Simulation summary

DFT-PBE predicts that LaPt2Si (lanthanum platinum silicide) (Cmcm, no. 63) has a ρ of 11.42 g cm⁻³, an energy relative to the most stable decomposition products of -32 meV per atom, an E_coh of 6.11 eV per atom and a DOS at the Fermi level of 0.61 per eV per atom.

vdW-DF3-opt2 predicts that Rb2O (R-3m) has a theoretical minimum vertical gap of the isolated monolayer minus its band gap of 0.31 eV, a monolayer ionization potential of 1.91 eV, a ΔE_vac across an isolated layer of 0.00 eV, a theoretical bandgap difference ΔEg (isolated layer minus bulk crystal) of -0.47 eV and a 2D magnetization M2D of a freestanding layer of 0 μB per nm².

r2SCAN+rVV10 gives the Cs-Na-Al-Bi compound Cs2NaAlBi2 (Ibam, no. 72) a ρ of 5.28 g cm⁻³, an energy relative to the most stable decomposition products of -58 meV per atom and an E_coh of 2.46 eV per atom.

DFT-r2SCAN predicts that ordered Cs0.6Na0.4Br (Pmmm, no. 47) has a ρ of 3.58 g cm⁻³, an energy relative to the most stable decomposition products of 62 meV per atom and an E_coh of 2.96 eV per atom.

r2SCAN+rVV10 gives NiPdCl6 (nickel palladium chloride) (R-3, no. 148) a ρ of 3.92 g cm⁻³, an energy relative to the most stable decomposition products of 41 meV per atom and an E_coh of 2.88 eV per atom.

In the lab, ZrO2 (P21/c) shows a volume of 11.70 Å³/atom (diffraction). DFT-r2SCAN predicts that ZrO2 (C2/m) has a mean atomic volume of 14.8 Å³ per atom.

DFT-r2SCAN predicts that the Ba-Mg-Pd compound Ba2Mg15Pd2 (R-3m, no. 166) has a magnetic moment per atom of 0.00 Bohr magnetons per atom.

DFT-r2SCAN gives Fe2CuGe (iron copper germanide) (F-43m, no. 216) a mean atomic volume of 12.3 Å³ per atom.

DFT-PBE gives Co6LiSi4P2 (P6/mmm, no. 191) a ρ of 5.90 g cm⁻³, an E_coh of 4.89 eV per atom and a DOS at the Fermi level of 0.22 per eV per atom.

GW (G0W0@r2SCAN) predicts that LiHC2O4·H2O (P1, no. 1) has a theoretical E_gap of 7.33 eV.

DFT-r2SCAN predicts that CsPbBiF6 (Ima2) has a mean atomic volume of 24.1 Å³ per atom.

r2SCAN+rVV10 predicts that K5AlTe4 (potassium aluminum telluride) (Pmmn, no. 59) has an enthalpy of formation of -1.07 eV per atom.

r2SCAN+DMFT on the frontier bands at 600 K, paramagnetic predicts that CsCrSe2 (cesium chromium selenide) (R-3m, no. 166) (bands: r2scan, kelvin: 600) has a band gap in the paramagnetic state (frontier-band DMFT) of 2.9 eV, a single-axis long-lived local moment of the paramagnetic phase with the frontier bands treated in DMFT of 3 μB and an instantaneous m_loc along one axis (DMFT, frontier bands) of 2.99 μB.

DFT-PBE gives BaLaCu2O4 (I-42m) a magnetic moment per atom of 0.00 Bohr magnetons per atom.

DFT-r2SCAN predicts that the Sc-Mg-Co compound Sc3MgCo2 (P4/mmm, no. 123) has a maximum on-site magnetic moment of 1.32 μB, a μ0M of 0.11 T, a modulus of the electron spin polarization P(EF) of 86 % and an energy advantage of parallel spin alignment over the best alternative arrangement of 12 meV per magnetic atom.

DFT-r2SCAN gives NaCrH4 (sodium chromium hydride) (P2_1, no. 4) a ρ of 2.23 g cm⁻³ and an E_coh of 2.40 eV per atom.